## Ca1 Pd9 Zr2 (P4/mmm, No. 123)
HISS results
electronic DOS in a window of about ±0.4 eV centered on the Fermi energy: 0.200 states/eV per atom

## Mn1 P1 Rh1 (Pnma, No. 62), (010) slab, d<sub>slab</sub> = 7.2 Å
PET-OMat-S (machine-learned potential) results
γ<sub>surf</sub>: 1.64 J/m^2

## Ba3 O5 Si1 (P-43m, No. 215), substitutional Al impurity at the Si site (AlSi), substitution level 1/4
OFR2 results
total magnetic moment per cell: 1 μ_B
largest local magnetic moment (spin contribution): 0.180 μ_B

## Al2 B1 P3 (Cm, No. 8), substitutional Sn impurity at the Al site (SnAl) (site 1 of 4), substitution level 1/24
DFT-r2SCAN results
a-axis length: 18.92 Å
lattice parameter b: 3.632 Å
unit-cell edge length c: 6.415 Å
mean dopant-site bond length (CN = 4): 2.452 Å
change in average atomic volume: 0.477 %

## Ruddlesden-Popper Sr2TiO4 (I4/mmm)
rMS-RPBEl results
computed largest E<sub>g</sub> near the Fermi energy: 2.340 eV
computed E<sub>gap</sub> (HOMO-LUMO): 2.340 eV
measured: band gap = 3.25 eV (powder, photoelectrochemical photocurrent spectrum)

## AlB2-type ScB<sub>2</sub>, substitutional vanadium impurity at the Sc site, substitution level 1/8
optB88-vdW results
remark: doubtful: it includes the strain energy of another functional's geometry
substitution energy E<sub>sub</sub>: 0.37 eV

## Cd1 F6 Hf1, thin (001)-oriented layer, about 8 Å thick, with bromine in place of the outermost fluorine
DFT (LDA) results
computed VBM–CBM gap: 2.79 eV

## C6 Hf1 Ta5 (C2/m, No. 12), neutral C vacancy defect (VC) (site 1 of 2), 36-atom host supercell
DFT-HSE06 results
electronic DOS in a window of about ±0.4 eV centered on the Fermi energy: 0.248 states/eV per atom

## Ba3 O8 Ru2 (R-3m, No. 166)
DFT-r2SCAN results
ΔE<sub>f</sub>: -2.03 eV atom⁻¹

## Sc3PtNi2 (P4/mmm)
r2SCAN+rVV10 results
electronic DOS in a window of about ±0.4 eV centered on the Fermi energy: 0.611 states/eV per atom

## Br2 H1 K1 (I4/mcm, No. 140)
DFT-PBEsol results
hole eff. mass (directional harmonic avg.): 0.972 m_e
G<sub>VRH</sub>: 7.15 GPa
Hill-averaged Young's modulus: 18.13 GPa
c<sub>11</sub>: 26.16 GPa
c<sub>12</sub>: 13.62 GPa

## As1 Hf2 (P-62m, No. 189)
PET-OMAD-S (machine-learned potential) results
G<sub>VRH</sub>: 57.78 GPa
Hill-averaged Young's modulus: 151.0 GPa
c<sub>11</sub>: 198.0 GPa
c<sub>12</sub>: 93.92 GPa
c<sub>13</sub>: 103.7 GPa
c<sub>33</sub>: 174.4 GPa